Computed values

Q: What does HSE06 give for hexagonal AuCuSc2O4 (space group P-6m2) (at 9 GPa)?
A: The calculated electronic band gap is 2.94 eV.

Task: estimate the PBE+D3(BJ) result for sphalerite (ZnS) (remark: doubtful: it includes the strain energy of another functional's geometry).
Answer: ΔE relative to P63mc (form 1) -1.15 meV per atom

Q: What does LDA give for tetragonal AuYO2 (space group P4mm) (remark: doubtful)?
A: The density of states N(E) averaged over approximately E_F ± 0.2 eV is 0.365 states/eV per atom.

Task: estimate the SCAN result for cubic ZrN (space group Fm-3m) (lattice fixed to that of NbN) (remark: doubtful).
Answer: average Fermi velocity 11.40 10⁵ m/s

Q: What does PBEsol give for hexagonal ordered Ta0.5Nb0.5N (space group P-6)?
A: The a-axis length is 5.189 angstrom, the unit-cell edge length c is 5.781 angstrom, the density is 11.15 g/cm3, the mean NN distance is 2.074 angstrom, the smallest first-neighbour distance of niobium is 2.043 angstrom and the first-shell Nb bond distance (max.) is 2.170 angstrom.

Q: What does PET-OMat-S (machine-learned potential) give for rhombohedral CoNiGe4 (space group R-3m)?
A: The lowest zone-center optical phonon frequency (negative if imaginary) is 73.53 cm-1.

Task: estimate the TPSS result for HfZr2GeO8 (space group Amm2) (at 1.5 GPa).
Answer: calculated electronic band gap 2.81 eV

Q: What does r2SCAN give for tetragonal Mg2GaVP4 (space group I-4) ((100)-plane biaxial strain: +2%, cell clamped out of plane)?
A: The lowest zone-center optical phonon frequency (negative if imaginary) is 101.4 cm-1.

Q: What does PBE give for InGa4AlN6 (space group Cm)?
A: The lowest zone-center optical phonon frequency (negative if imaginary) is 128.9 cm-1, the average ε_∞ is 6.088 and the polarization-averaged long-wavelength refractive index is 2.467.

Q: What does PET-OMat-S (machine-learned potential) give for monoclinic InGa2Al3N6 (space group Cm) ((010)-plane biaxial strain: +2.4%, cell clamped out of plane)?
A: The E_strain is 16.45 meV per atom and the ⟨σ_∥⟩ (tension positive) is 8.898 GPa.

Q: What does r2SCAN give for Mn2FeVO6 (space group P4/mmm)?
A: The magnetization M is 1.33 μ_B/atom.

Task: estimate the LDA result for fluorite CdF2.
Answer: ε(0) 7.4
Experimentally, it has a static permittivity of 8.33 (300 K, 100 kHz to 10 MHz).

Q: What does PET-OMat-S+D3(BJ) (machine-learned potential) give for trigonal ordered In0.25Ga0.75Se0.75S0.25 (space group P3m1) (at 1 GPa) (remark: without LO-TO splitting)?
A: The ω_max(Γ) is 316 cm-1.

Task: estimate the PET-OMat-S (machine-learned potential) result for orthorhombic ordered In0.5Ga0.5Se0.75Te0.25 (space group Fmm2) (+5.4% [010]/[001] shear strain).
Answer: E_strain 2.766 meV per atom and shear stress σ_s 0.563 GPa

Task: estimate the r2SCAN result for cubic SrF2 (space group Fm-3m) (at 8 GPa).
Answer: atomic volume 14.9 Å3/atom
Measurements on SrF2 (Fm-3m) at ambient pressure find a volume of 15.54 Å³/atom (diffraction).

Q: What does PBEsol+D3 give for rhombohedral InSbSe3 (space group R3m) (under biaxial strain of +1.5% in the (0001) plane)?
A: The electron band mass is 0.33 m_e.